Computed values

Compound & Symmetry & System & Theory & Remark & Result & measured \\
\hline
SrAu5 & P6/mmm & +1.5% uniaxial strain along [0001], other dimensions held & LDA & - & frequency of the lowest Γ-point optical mode (negative values denote imaginary frequencies) 43.62 cm^-1 & - \\
Cd3SeTe2 & C2/m & - & PBEsol & - & formation enthalpy -0.3 eV atom⁻¹ & - \\
SnIn3Ag3Sb & Pmm2 & - & vdW-DF-cx & doubtful: it includes the strain energy of another functional's geometry & formation enthalpy 0.1 eV atom⁻¹ & - \\
Lu2O2S & P-3m1 & - & HSE06@PBE & - & calculated band gap 4.2 eV & band gap 4.48 eV (powder, diffuse reflectance) \\
AgCo & R-3m & uniaxial strain ∥ [0001]: +0.75% & PBEsol & - & electronic density of states near the Fermi level (within about 0.2 eV) 1.124 states/eV per atom; mean Fermi speed 3.243 10⁵ m/s; spin polarization near EF -73.77 %; maximum spin magnetic moment on a single atom 1.751 μB; elastic strain energy 0.466 meV atom⁻¹; uniaxial stress (tension positive) 1.525 GPa & - \\
VSi3C4 & P3m1 & in the TaSi3C4 lattice & PBEsol & - & electronic density of states near the Fermi level (within about 0.4 eV) 0.220 states/eV per atom & - \\
In2AlGa3N6 & P31m & uniaxial strain ∥ [1-100]: +3%, transverse dimensions constant & r²SCAN & - & average nearest-neighbor distance ⟨dNN⟩ 1.964 Å; minimum first-shell distance around Ga 1.950 Å; distance from gallium to the furthest atom in its first coordination sphere 2.031 Å & - \\
SnGeO4 & Cmmm & +3% uniaxial strain along [001] & HSEsol & - & calculated band gap 2.5 eV & - \\
ordered In0.5GaAl0.5O3 & Cm & - & PBEsol & - & length of lattice vector a 12.24 Å; lattice parameter b 3.093 Å; lattice constant c 6.042 Å; density ρ 5.642 g/cm³; average nearest-neighbor distance ⟨dNN⟩ 1.881 Å; ∠(a, c) of the conventional cell 103.9 ° & - \\
Al2CS & P3m1 & - & PBE+D3(BJ) & - & formation enthalpy -0.5 eV atom⁻¹ & - \\
BiSbSe3 & Cm & - & PBE+D3(BJ) & - & V/N 27 Å³ per atom & - \\
ordered Sn0.25Ge0.25Si0.5O2 & Cmm2 & (100) biaxial strain, ε = +0.8% & SevenNet-l3i5 (machine-learned potential) & - & elastic strain energy 2.229 meV atom⁻¹; mean in-plane stress (negative in compression) 4.643 GPa & - \\
Te2As2S & C2/m & (100) biaxial strain, ε = -1.2% & LDA & - & V/N 24 Å³ per atom & - \\
ordered CdSn0.5Ge0.5O3 & R3 & - & PBE & - & electron band mass 0.14 mₑ & - \\
PdIr3Ge4 & Pm & - & PET-OMat-S (machine-learned potential) & - & frequency of the lowest Γ-point optical mode (negative values denote imaginary frequencies) 75.67 cm^-1 & - \\
tungsten telluride & - & ultrathin sheet, +3% uniaxial strain along the shortest lattice vector, other dimensions fixed & SCAN & - & direction-averaged hole mass mh (harmonic mean) 0.345 mₑ; elastic strain energy 8.268 meV atom⁻¹; uniaxial stress as force per unit width (positive for tension) 2.557 N/m & - \\